Computed values

According to r2SCANh, beta-cristobalite-type GeO2 in I-42d has a theoretical band gap of 5.51 eV. Measurements on GeO2 (rutile, P42/mnm) find a band gap of 4.68 eV.
According to HSE06, ordered Cs$_{0.5}$K$_{0.5}$BaSb in P$\bar{3}$m1, No. 164 (superlattice period 1 + 1) has a theoretical band gap of 0.87 eV.
At the LDA level, CPSn$_{2}$Ti$_{4}$ in P$\bar{6}$m2, No. 187 (superlattice period 2 + 2) shows a theoretical band gap of 0.00 eV.
According to HSE06, GdH$_{3}$ in P6$_{3}$/mmc, No. 194 has a theoretical band gap of 0.00 eV. When GdH3 (P-3c1) is measured, the optical gap is 2.55 eV (at an unstated temperature, by optical transmission, on a film).
According to GGA-PBEsol, P$_{2}$ScZr$_{3}$ in I4mm, No. 107 has a theoretical band gap of 0.00 eV.
According to HSE06, O$_{2}$PbSn in Pm, No. 6 (superlattice period 1 + 1) has a theoretical band gap of 2.29 eV.
According to r2SCAN+rVV10, Mo$_{2}$Se$_{4}$Te$_{4}$TiV in P3m1, No. 156 (superlattice period 2 + 2) has a theoretical band gap of 0.00 eV.
At the HSE12s level, CaGeIrPtSi in Pmm2, No. 25 (superlattice period 1 + 1) shows a theoretical band gap of 0.00 eV.
According to r²SCAN, a free-standing 2D crystal of S$_{2}$SnZn (parallel-stacked bilayer with S in the hollow position) has a theoretical band gap of 0.00 eV.
At the r2SCAN+D3(BJ) level, HfS$_{4}$W in Cmm2, No. 35 shows a theoretical band gap of 0.00 eV.
At the AM05 level, CNb in P$\bar{6}$m2, No. 187 shows a theoretical band gap of 0.00 eV. In experiments on CNb (NaCl type, Fm-3m), the band gap is 0 eV (a metal, no gap).
According to GW (G0W0 from r2SCAN), AuC$_{2}$Rb in P4$_{2}$/mmc, No. 131 has a theoretical band gap of 3.71 eV.